Simulation summary

1. Ca2ZrTiO6 [Amm2]: SevenNet-l3i5 (machine-learned potential) (remark: doubtful: it relaxed to a cell whose proportions differ from the given one's by over 8%) formation energy from the elements -3.1 eV/atom
2. Ba4Ni9In13 [#187]: GGA-PBE formation energy from the elements -0.2 eV/atom
3. Sc2BiO4Cl [#123]: MACE-MPA-0 (machine-learned potential) formation energy from the elements -2.6 eV/atom
4. yttrium orthotantalate [#115]: DFT-LDA (remark: doubtful: it includes the strain energy of another functional's geometry) formation energy from the elements -3.5 eV/atom; vs expt.: YTaO4 (M' monoclinic, P2/c): formation enthalpy = -2067 kJ/mol (powder, 298 K, oxide melt solution calorimetry with literature oxide enthalpies)
5. Ga3AlAs3Sb [P3m1]: SCAN formation energy from the elements -0.3 eV/atom
6. 18R-zinc(II) sulfide: PET-OMat-S (machine-learned potential) formation energy from the elements -0.8 eV/atom; vs expt.: ZnS (β, F-43m): formation enthalpy = -203 kJ/mol
7. Ge3Sn [P-4m2]: SevenNet-0 (machine-learned potential) formation energy from the elements 0.0 eV/atom
8. SiWO4 [#65]: GGA-PBEsol formation energy from the elements -2.3 eV/atom
9. PbAl2ZrO6 [#121]: LAK (remark: doubtful: it includes the strain energy of another functional's geometry) formation energy from the elements -2.9 eV/atom
10. spinel MnRh2O4: PBE+U formation energy from the elements -1.4 eV/atom
11. PNbSe4 [#65]: AM05 formation energy from the elements -0.2 eV/atom
12. LiAg [Cmcm]: PW91 (remark: doubtful: it includes the strain energy of another functional's geometry) formation energy from the elements -0.2 eV/atom
13. MgInGe [#216]: GGA-PBE formation energy from the elements 0.0 eV/atom
14. HfNbTa2Mo4 [#123]: rSCAN (remark: doubtful: it includes the strain energy of another functional's geometry) formation energy from the elements -0.1 eV/atom
15. SnGe2S3 [Cm]: GGA-PBE (remark: doubtful: it relaxed to a cell whose proportions differ from the given one's by over 8%) formation energy from the elements -0.3 eV/atom
16. Au5CuSn2 [#25]: GGA-PBE formation energy from the elements -0.1 eV/atom